Computed values

| Compound | Space group | Case | Theory | Remark | Result | observed |
|---|---|---|---|---|---|---|
| BaV2PdO8 | P-3 | - | PBEsol | - | conduction-band effective mass 2.74 m_e | - |
| yttrium indium sulfide (YInS₃) | Cmc2₁, No. 36 | - | HSE06+D3(BJ) | - | lowest Γ-point phonon frequency excluding acoustic modes (imaginary reported as negative) 40.99 cm⁻¹ | - |
| CsMgAgS2 | Cmme | - | HSE06 | - | calculated direct gap Eg,dir 3.389 eV | - |
| Y₆C₂NO₃ | C2/m, No. 12 | - | LDA | - | V/N 14.1 Å^3/atom | - |
| magnesium zinc oxide (MgZnO₂) | R3m, No. 160 | at 10 GPa | r²SCAN | doubtful: two programs disagree under PBEsol | κl,avg (300 K, no isotope scattering) 53.40 W/m-K | - |
| SrCuSeF | P4/nmm | +2% uniaxial strain along [110], other dimensions held | HSE06 | - | calculated Eg 2.32 eV | SrCuSeF (P4/nmm): optical gap 2.8 eV (at an unstated temperature, by optical transmission, on a film) |
| Co-Pt compound CoPt₇ | Fm3̄m, No. 225 | - | SOGGA | - | bulk modulus B 290 GPa | - |
| rubidium sodium calcium fluoride (Rb₂NaCaF₆) | Fm3̄m, No. 225 | at 6 GPa | HSE12s | - | calculated Eg 0.00 eV | - |
| Ag₂GeS₃ | Cc, No. 9 | biaxially strained by +1% in the (010) plane, cell otherwise fixed | PBEsol | - | total energy per atom referenced to zero strain 1.713 meV per atom; ⟨σ∥⟩ (tension positive) 1.253 GPa | - |
| SiGe₇ | P4̄m2, No. 115 | ε = -3% along [110], all other strain components zero | PBEsol | without LO-TO splitting | top zone-centre optical mode 397 cm⁻¹ | - |
| TaNbAsP | Pc | +1% biaxial strain in the (010) plane | r²SCAN | without LO-TO splitting | top zone-centre optical mode 366 cm⁻¹ | - |
| TaWCN | P-6m2 | - | SevenNet-0 (machine-learned potential) | - | lowest Γ-point phonon frequency excluding acoustic modes (imaginary reported as negative) 45.56 cm⁻¹ | - |
| Y4Pd3PtBi4 | P-43m | - | PET-OMat-S (machine-learned potential) | - | bulk modulus B 76 GPa | - |
| CaZnSbH | P3m1 | - | PBEsol | - | V/N 18.9 Å^3/atom | - |
| Co₂CaSiGe | Fmm2, No. 42 | - | PBEsol | - | density of states N(E) averaged over approximately EF ± 0.4 eV 0.520 states/eV per atom | - |
| Nb-Cu-Ga compound Nb₄CuGa | I422, No. 97 | - | PBEsol | - | E_f -0.11 eV per atom | - |
| calcium aluminum tantalum oxide (Ca₂AlTaO₆) | Fm3̄m, No. 225 | same cell size and shape as Sr₂AlTaO₆ | r²SCAN | - | lowest Γ-point phonon frequency excluding acoustic modes (imaginary reported as negative) -173.6 cm⁻¹ | - |
| sodium rubidium bismuth sulfide (NaRbBi₂S₄) | C2, No. 5 | - | HSE06 | - | calculated Eg 2.21 eV | - |
| La-Pt-Ga compound LaPtGa₃ | I4mm, No. 107 | - | PET-OMAD-S (machine-learned potential) | - | GH 30.04 GPa; Young's modulus (Voigt–Reuss–Hill average) 81.16 GPa; stiffness matrix element C11 120.3 GPa; stiffness matrix element C12 67.73 GPa; stiffness matrix element C13 74.92 GPa; stiffness matrix element C33 148.1 GPa | - |
| HfS2 | Pbcn | - | PET-OMAD-S (machine-learned potential) | - | highest Gamma-point phonon wavenumber of the calculated cell 404.1 cm⁻¹ | - |
| indium gallium nitride (InGaN₂) | R3̄m, No. 166 | - | mBJ | - | calculated direct gap Eg,dir 2.104 eV | In0.5Ga0.5N (alloy, wurtzite, P63mc): band gap 1.75 eV (film, 295 K, optical absorption) |
| TlSbF6 | R-3m | - | DD-RSH-CAM | - | calculated direct gap Eg,dir 8.155 eV | - |
| NaNCO | R3m | - | HSE06 | - | calculated Eg 5.94 eV | - |
| YLiSe2 | P-3m1 | - | r2SCANh | - | calculated Eg 2.42 eV | - |